DFT results

Crystal  Space group  System  Theory  Remark  Result  observed
orthorhombic scandium(III) selenide (Sc₂Se₃)  Fddd, #70  Se-site Si (Si_{Se}) (site 1 of 2), site fraction 1/24  HSEsol  -  calculated maximum bandgap in the neighbourhood of the Fermi energy 0.790 eV; calculated energy of the lowest unoccupied state relative to the highest occupied state 0.790 eV; cell spin magnetic moment 2 Bohr magnetons; max. atomic spin moment ms 0.406 Bohr magnetons  undoped Sc2Se3 (Fddd): band gap = 2.13 eV
TiMnRhSn  F-43m  -  CAM-B3LYP  -  calculated maximum bandgap in the neighbourhood of the Fermi energy 3.195 eV; calculated energy of the lowest unoccupied state relative to the highest occupied state 3.195 eV  -
cubic magnesium peroxide  -  Mg-site As (As_{Mg}), site fraction 1/16  M05-2X  doubtful: the cell's symmetry or starting geometry may have kept it from a lower structure  calculated maximum bandgap in the neighbourhood of the Fermi energy 4.121 eV; calculated energy of the lowest unoccupied state relative to the highest occupied state 0.000 eV; max. atomic spin moment ms 0.109 Bohr magnetons  MgO2 (Pa-3): optical gap = 4.41 eV (nanostructure, UV-Vis absorption)
orthorhombic Ta₂Ir₂AlSb  Fdd2, #43  neutral Al monovacancy (V_{Al}), 24-atom simulation cell  HSE  -  calculated maximum bandgap in the neighbourhood of the Fermi energy 0.253 eV; calculated energy of the lowest unoccupied state relative to the highest occupied state 0.000 eV  -
monoclinic PbSnSSe  P2₁/m, #11  -  B3PW91  -  calculated maximum bandgap in the neighbourhood of the Fermi energy 1.287 eV; calculated energy of the lowest unoccupied state relative to the highest occupied state 1.287 eV  -
rhombohedral ordered Sc₀.₅In₀.₃₇₅Al₀.₁₂₅N  R3m, #160  neutral Sc monovacancy (V_{Sc}) (site 2 of 4), 48-atom simulation cell  HSE  -  calculated maximum bandgap in the neighbourhood of the Fermi energy 2.124 eV; calculated energy of the lowest unoccupied state relative to the highest occupied state 0.000 eV; cell spin magnetic moment 3 Bohr magnetons; max. atomic spin moment ms 0.534 Bohr magnetons  -
hexagonal yttrium indium oxide  P6₃cm, #185  -  r2SCAN+rVV10  -  calculated maximum bandgap in the neighbourhood of the Fermi energy 2.614 eV; calculated energy of the lowest unoccupied state relative to the highest occupied state 2.614 eV  band gap = 3.8 eV (powder, diffuse reflectance edge)
orthorhombic BaAl₂S₂Se₂  Cccm, #66  S-site P (P_{S}), site fraction 1/8  GGA-PBEsol  -  calculated maximum bandgap in the neighbourhood of the Fermi energy 2.360 eV; calculated energy of the lowest unoccupied state relative to the highest occupied state 0.141 eV  -
orthorhombic Al₅Sb₃Se₃  Pmm2, #25  Al-site Si (Si_{Al}) (next to 3 Sb and 1 Se), dopant: Si, 5%  HSE  -  calculated maximum bandgap in the neighbourhood of the Fermi energy 1.425 eV; calculated energy of the lowest unoccupied state relative to the highest occupied state 0.000 eV  -
InAlPSb  P1  neutral Al vacancy (site 4 of 4), 32-atom cell  HSE  -  calculated maximum bandgap in the neighbourhood of the Fermi energy 0.719 eV; calculated energy of the lowest unoccupied state relative to the highest occupied state 0.000 eV  -
CsPbInCl6  P312  Sn substituting for Pb, 1 in 6  HSE  -  calculated maximum bandgap in the neighbourhood of the Fermi energy 3.796 eV; calculated energy of the lowest unoccupied state relative to the highest occupied state 3.796 eV  -
K2NiF4-type dicalcium silicate  -  O-site Se (Se_{O}) (next to 2 Si), dopant: Se, 2.78%  HSE  -  calculated maximum bandgap in the neighbourhood of the Fermi energy 5.182 eV; calculated energy of the lowest unoccupied state relative to the highest occupied state 5.182 eV  -
tetragonal ordered Rb₀.₅K₀.₅CaSb  P4mm, #99  Rb-site Ba (Ba_{Rb}), site fraction 1/4  EV93  doubtful  calculated maximum bandgap in the neighbourhood of the Fermi energy 1.408 eV  -
monoclinic SrGa₄O₇  C2/c, #15  O-site H (H_{O}) (site 4 of 4), site fraction 1/14  LDA  -  calculated maximum bandgap in the neighbourhood of the Fermi energy 3.054 eV; calculated energy of the lowest unoccupied state relative to the highest occupied state 0.000 eV  -
In2Ga3PAs4  Cm  neutral As vacancy (site 1 of 4), 30-atom cell  GGA-PBEsol  -  calculated maximum bandgap in the neighbourhood of the Fermi energy 0.225 eV; calculated energy of the lowest unoccupied state relative to the highest occupied state 0.000 eV  -
chalcopyrite-type CuPN₂  -  -  LDA  -  calculated maximum bandgap in the neighbourhood of the Fermi energy 1.831 eV; calculated energy of the lowest unoccupied state relative to the highest occupied state 1.831 eV  -